DFT results

MgCu4P2 (P4_2/mnm), -0.8% (001) biaxial strain
functional: r²SCAN
lattice constant a: 7.061 Å
lattice constant c: 3.775 Å
density: 6.008 g/cm³
mean distance to the nearest neighbour: 2.335 Å
shortest distance from Mg to its first shell of neighbours: 2.705 Å
longest distance from Mg to its first shell of neighbours: 3.221 Å

metallic silver, +1.5% (111) biaxial strain
functional: r²SCAN
lattice constant a: 4.128 Å
density: 10.19 g/cm³
mean distance to the nearest neighbour: 2.892 Å
shortest distance from Ag to its first shell of neighbours: 2.892 Å
longest distance from Ag to its first shell of neighbours: 2.946 Å
strain normal to the (111) plane: -1.291 %
measured: unstrained Ag (Fm-3m): density = 10.49 g/cm³ (at STP); unstrained Ag (fcc, Fm-3m): a = 4.086 Å (298 K)

ScIn2N3 (P-3m1), -2.25% (0001) biaxial strain
functional: r²SCAN
lattice constant a: 3.201 Å
lattice constant c: 8.019 Å
density: 7.387 g/cm³
mean distance to the nearest neighbour: 2.270 Å
shortest distance from N to its first shell of neighbours: 2.239 Å
longest distance from N to its first shell of neighbours: 2.304 Å

PdPtNi2GeSi (P4mm), -2.4% uniaxial strain along [110]
functional: r²SCAN
lattice constant a: 3.543 Å
lattice constant c: 6.175 Å
density: 11.13 g/cm³
mean distance to the nearest neighbour: 2.347 Å
shortest distance from Pt to its first shell of neighbours: 2.477 Å
longest distance from Pt to its first shell of neighbours: 3.049 Å

InAl2PAs2 (Imm2), at 2 GPa
functional: r²SCAN
lattice constant a: 4.033 Å
lattice constant b: 12.05 Å
lattice constant c: 5.702 Å
density: 4.190 g/cm³
mean distance to the nearest neighbour: 2.405 Å
shortest distance from Al to its first shell of neighbours: 2.344 Å

Sn2ZrSe6 (R-3), -1.2% (0001) biaxial strain
functional: r2SCAN+D3(BJ)
lattice constant a: 6.553 Å
lattice constant c: 18.93 Å
density: 5.677 g/cm³
mean distance to the nearest neighbour: 2.700 Å
shortest distance from Se to its first shell of neighbours: 2.699 Å
longest distance from Se to its first shell of neighbours: 2.711 Å

CeScSi (I4/mmm), -1% biaxial strain in the (001) plane
functional: GGA-PBEsol
lattice constant a: 4.133 Å
lattice constant c: 15.67 Å
density: 5.290 g/cm³
mean distance to the nearest neighbour: 2.903 Å
shortest distance from Si to its first shell of neighbours: 2.825 Å
longest distance from Si to its first shell of neighbours: 3.080 Å
measured: unstrained CeScSi (I4/mmm): a = 4.295, c = 15.78 Å (diffraction)

kesterite-type Cu2ZnGeTe4
functional: r²SCAN
lattice constant a: 6.023 Å
lattice constant c: 11.99 Å
density: 5.922 g/cm³
mean distance to the nearest neighbour: 2.580 Å
shortest distance from Te to its first shell of neighbours: 2.555 Å
longest distance from Te to its first shell of neighbours: 2.646 Å
measured: Cu2ZnGeTe4 (stannite, I-42m): density = 6.067 g/cm³ (300 K, X-ray)

In2AlAs3 (P-3m1)
functional: r²SCAN
lattice constant a: 3.922 Å
lattice constant c: 9.618 Å
density: 6.238 g/cm³
mean distance to the nearest neighbour: 2.737 Å

Cu2SiO4 (I-42d)
functional: r²SCAN
lattice constant a: 7.038 Å
density: 4.624 g/cm³
mean distance to the nearest neighbour: 1.717 Å
shortest distance from Si to its first shell of neighbours: 1.632 Å
longest distance from Si to its first shell of neighbours: 1.632 Å

cesium bromodichloride (R-3m)
functional: r²SCAN
lattice constant a: 6.257 Å
lattice constant c: 11.89 Å
density: 3.506 g/cm³
mean distance to the nearest neighbour: 2.692 Å

Cs4RbCuO2Se (P4/mmm)
functional: r²SCAN
lattice constant a: 5.898 Å
lattice constant c: 9.099 Å
density: 4.153 g/cm³
mean distance to the nearest neighbour: 2.645 Å

AlBP2 (P-4m2), 4 GPa
functional: r²SCAN
lattice constant a: 3.445 Å
lattice constant c: 5.169 Å
density: 2.700 g/cm³
mean distance to the nearest neighbour: 2.096 Å
shortest distance from B to its first shell of neighbours: 2.032 Å
longest distance from B to its first shell of neighbours: 2.032 Å

NbMoSe3Te (P3m1), -3% (0001) biaxial strain
functional: r2SCAN+D3(BJ)
lattice constant a: 3.337 Å
lattice constant c: 13.30 Å
density: 7.164 g/cm³
mean distance to the nearest neighbour: 2.575 Å
shortest distance from Mo to its first shell of neighbours: 2.519 Å
longest distance from Mo to its first shell of neighbours: 2.699 Å

SnPt2S2Se4 (C2/m)
functional: r2SCAN+D3(BJ)
lattice constant a: 12.95 Å
lattice constant b: 3.707 Å
lattice constant c: 8.431 Å
density: 7.438 g/cm³
mean distance to the nearest neighbour: 2.464 Å
β of the conventional cell: 101.4 °

Ga5PBi2Sb2 (R3m)
functional: r²SCAN
lattice constant a: 4.306 Å
lattice constant c: 52.80 Å
density: 6.116 g/cm³
mean distance to the nearest neighbour: 2.588 Å